First-principles data

a (001)-oriented beta-manganese monoboride surface (film thickness 8.1 Å) was studied in DFT (PBEsol), where its total magnetic moment per atom equals 0.76 Bohr magnetons per atom. Al₄AsP₃ [No. 215] was studied in DFT (PBE), where its calculated max. energy gap near E_F equals 1.288 eV and its calculated E_gap (HOMO-LUMO) equals 1.288 eV. Within LAK, a neutral La vacancy in FeLaSi [No. 129] (supercell size: 24 atoms, reference: pure elements) (remark: doubtful: it includes the strain energy of another functional's geometry) is found to have a defect formation enthalpy ΔH_f of 2.73 eV. Mg₄Na₄Sb₃P [No. 8] was studied in HSE03, where its calculated energy band gap equals 0.94 eV. a (001)-oriented TaCuS₃ surface [No. 62] (film thickness 17.5 Å) was studied in DFT (PBEsol), where its surface energy per unit area equals 0.22 J m-2. Within DFT (PBEsol), a (112̄0)-oriented Ga₃AsSb₂ surface [No. 156] (film thickness 6.3 Å) is found to have a density of states within about 0.2 eV of the Fermi energy of 0.066 states/eV per atom. Ni₄Co₃FeB₄ [No. 38] was studied in vdW-DF-cx (remark: doubtful: it includes the strain energy of another functional's geometry), where its enthalpy of formation equals -0.33 eV atom⁻¹. Within DFT (PBEsol), a neutral F vacancy in Sc₃C₂F [No. 164] (24-atom supercell) (remark: doubtful: the moment doesn't fit the electron count, so bands are partly filled on this k-mesh) is found to have a total spin magnetic moment of the cell of 0.501 μB and a maximum local spin moment of 0.025 μB. The (11-20) surface of Zn5S3Se2 [R3m] (3.9 Å film) was studied in DFT (PBEsol), where its surface energy per unit area equals 0.36 J m-2. A sheet of CaCdCl4 [C2/m] (2 layers) was studied in PET-OMat-S+D3(BJ) (machine-learned potential), where its cleavage energy equals 0.20 J m-2. A Sb atom occupying a Nb lattice site in NbTaS₃Se [No. 156] (1 out of 4) was studied in PBE+D3(BJ), where its substitution energy E_sub equals 4.03 eV. Within DFT (PBE), the (001) face of low cristobalite (silica) (film thickness 10.6 Å) is found to have a surface energy per unit area of 1.90 J m-2. In the lab, SiO2 (amorphous) shows a mean surface energy of 0.27 J/m² (surface enthalpy). Within DFT (PBE), a (112̄0)-oriented ZnHg₄S₅ surface [No. 160] (film thickness 8.3 Å) is found to have a conduction band minimum below the vacuum level of 4.79 eV. Within DFT (PBE), the (10-10) surface of MgZnSe2 [P63mc] (7.2 Å film) is found to have a surface energy per unit area of 0.38 J m-2. A 2D sheet of WSSe [No. 164] (1 ML) was studied in r2SCAN+rVV10, where its calculated energy band gap equals 1.94 eV. As measured, WSSe (P3m1) has an optical gap of 1.89 eV (film, 1 layer, 4 K, reflectance contrast and photoluminescence). Ti₂VTaO₈ [No. 71] was studied in PET-OMat-S (machine-learned potential), where its V/N equals 11.1 A^3/atom. a (112̄0)-oriented SnSi₂ surface [No. 156] (hydrogen-terminated film, 6.2 Å thick) was studied in DFT (PBE), where its conduction band minimum below the vacuum level equals 3.34 eV. A (010) thin film of Al₂Ti (approximately 12 Å thick) was studied in DFT (PBEsol), where its vacuum work function equals 4.33 eV. Within DFT (PBEsol), a (010)-oriented Pd₂SiGe surface [No. 26] (film thickness 6.2 Å) is found to have a density of states within about 0.2 eV of the Fermi energy of 0.435 states/eV per atom. The (0001) surface of SiSn [P-6m2] (14.1 Å film, hydrogen-capped) was studied in DFT (PBEsol) (remark: doubtful: it includes the strain energy of another functional's geometry), where its surface energy γ relative to the bulk crystal and gas-phase H₂ equals 0.407 J m-2. Within PBE0@PBE, ZrHfGe₂O₈ [No. 82] is found to have a calculated energy band gap of 6.64 eV. AuLa [No. 221] was studied in DFT (PBEsol), where its density of states within about 0.2 eV of the Fermi energy equals 0.912 states/eV per atom and its mean Fermi velocity ⟨v_F⟩ equals 5.798 10⁵ m/s. IrNiSi2 [Pmc21] was studied in PET-OMat-S (machine-learned potential) (remark: without LO-TO splitting), where its highest optical phonon frequency at Γ equals 418 cm-1. A sheet of WMoO4 [Cm] (2 layers) was studied in PBE+D3(BJ), where its conduction band minimum below the vacuum level equals 5.41 eV.